First-principles data

HSE06 run on triclinic Ta2Hf2O9 (No. 2) finished: formation enthalpy = -3.23 eV/atom
r2SCAN+rVV10 run on CaCd2ZnPo4 (I-42m) finished: formation enthalpy = -0.52 eV/atom
r²SCAN run on monoclinic AlMg3N3 (No. 10) finished: theoretical density = 2.86 g cm⁻³, ΔE vs. competing phases = 15 meV atom⁻¹, cohesive energy (E_coh) = 4.41 eV/atom; vs experimental value: AlMg3N3 (hexagonal): density 2.8 g/cm³
r2SCAN+D4 run on PHCl2 (P-1) finished: theoretical density = 1.88 g cm⁻³, ΔE vs. competing phases = 67 meV atom⁻¹
r²SCAN run on orthorhombic SrTe2O7 (No. 74) finished: magnetic moment per atom = 0.00 μB/atom
r²SCAN run on rhombohedral Pt3B2 (No. 155) finished: volume = 12.7 A^3/atom
r2SCAN+U+rVV10 run on tetragonal FeCsO2 (No. 122) finished: maximum on-site magnetic moment = 3.66 μB, saturation magnetization = 0.00 T, energy by which FM order is favored over the best competing order = -348 meV per magnetic atom; vs experimental value: FeCsO2 (Pbca): ordered moment 3.9 μB (for Fe, neutron powder diffraction)
G0W0 with the Bethe-Salpeter equation (from r2SCAN) run on monoclinic MgSiO6H6 (No. 4) (remark: estimated for the indirect exciton, with the direct one at 8.79 eV) finished: calculated optical band gap (G0W0-BSE) = 8.68 eV
r²SCAN run on tetragonal MnCsSb2 (No. 139) finished: formation enthalpy = -0.38 eV/atom
r2SCAN+rVV10 run on body-centered cubic As finished: magnetic moment per atom = 0.00 μB/atom
HSE06 run on tetragonal BeGeN2 (No. 115) finished: calculated band-gap energy = 4.34 eV; vs experimental value: BeGeN2 (Pmc21): band gap 4.9 eV (powder, diffuse reflectance)
HSE06 run on 1T-PtS2 finished: calculated smallest direct gap = 1.62 eV